Simulation summary

MnNb4B5 in Cmcm; DFT (r2SCAN); ΔEf: -0.74 eV/atom
Ni2YO4 in I41/a; DFT (r2SCAN); ΔEf: -2.12 eV/atom
SnZnLa in P-6m2; DFT (r2SCAN); ΔEf: -0.74 eV/atom
TaBaLiS4 in I-4; DFT (r2SCAN); ΔEf: -1.63 eV/atom
cubic ReO3 in Pm-3m; DFT (PBE); ΔEf: -1.67 eV/atom; vs observed: formation enthalpy = -605 kJ/mol
InPt2Sr2 in Cmmm; DFT (r2SCAN); ΔEf: -0.83 eV/atom
CuHfLiP2 in P3m1; DFT (r2SCAN); ΔEf: -0.89 eV/atom
MnMo2O4 in I41/amd; r2SCAN+U+rVV10; ΔEf: -1.99 eV/atom
RuSb2Te in P-1; DFT (r2SCAN); ΔEf: -0.31 eV/atom
Ru2YSi2 in I4/mmm; DFT (r2SCAN); ΔEf: -0.97 eV/atom
Sn2KTe3 in P-3m1; DFT (r2SCAN); ΔEf: -0.52 eV/atom
CuS in C2/c; DFT (PBE); ΔEf: -0.14 eV/atom; vs observed: CuS (P63/mmc): formation enthalpy = -53.1 kJ/mol, or -0.275 eV/atom (298 K)
TbThN2F in P3m1; DFT (r2SCAN); ΔEf: -2.52 eV/atom
Na2HfO6H6 in R-3; r2SCAN+rVV10; ΔEf: -1.80 eV/atom
alpha-HgNa3 in P63/mmc; DFT (PBE); ΔEf: -0.15 eV/atom; vs observed: HgNa3 (phase not stated): formation enthalpy = -11 kcal/mol (298 K)
Nb2B3 in Cmcm; DFT (r2SCAN); ΔEf: -0.82 eV/atom
InTlO2 in R-3m; r2SCAN+rVV10; ΔEf: -1.40 eV/atom
Nb9B2C8 in R-3m; DFT (r2SCAN); ΔEf: -0.65 eV/atom
ScYLi2O4 in P4122; DFT (r2SCAN); ΔEf: -3.18 eV/atom
Pt2BaNaAs2 in P-3m1; DFT (r2SCAN); ΔEf: -0.78 eV/atom
FeRb3O3 in C2/m; r2SCAN+rVV10; ΔEf: -1.62 eV/atom
CrFe3O6 in R-3; hybrid DFT (HSE06); ΔEf: -1.90 eV/atom
delta-ZnCl2; DFT (r2SCAN); ΔEf: -1.38 eV/atom; vs observed: formation enthalpy = -415.1 kJ/mol (at 298 K)
WYC2 in Pnma; DFT (PBE); ΔEf: -0.30 eV/atom
Ta2PbO6 in P4/mmm; DFT (r2SCAN); ΔEf: -2.73 eV/atom
ScTeI in Pmmn; r2SCAN+rVV10; ΔEf: -1.43 eV/atom
Co6Mn6BP5 in Pm; DFT (r2SCAN); ΔEf: -0.58 eV/atom
delafossite FeCuO2 in R-3m; DFT (r2SCAN); ΔEf: -1.22 eV/atom; vs observed: formation enthalpy = -127.3 kcal/mol (single crystal, 298 K)
Pb3CdZr5 in P63/mcm; DFT (r2SCAN); ΔEf: -0.35 eV/atom
BaGeF6 in R-3; hybrid DFT (HSE06); ΔEf: -3.21 eV/atom
SnIn2MgSb4 in I-42m; DFT (r2SCAN); ΔEf: -0.23 eV/atom
RuMg2Gd2 in I4/mmm; DFT (r2SCAN); ΔEf: -0.19 eV/atom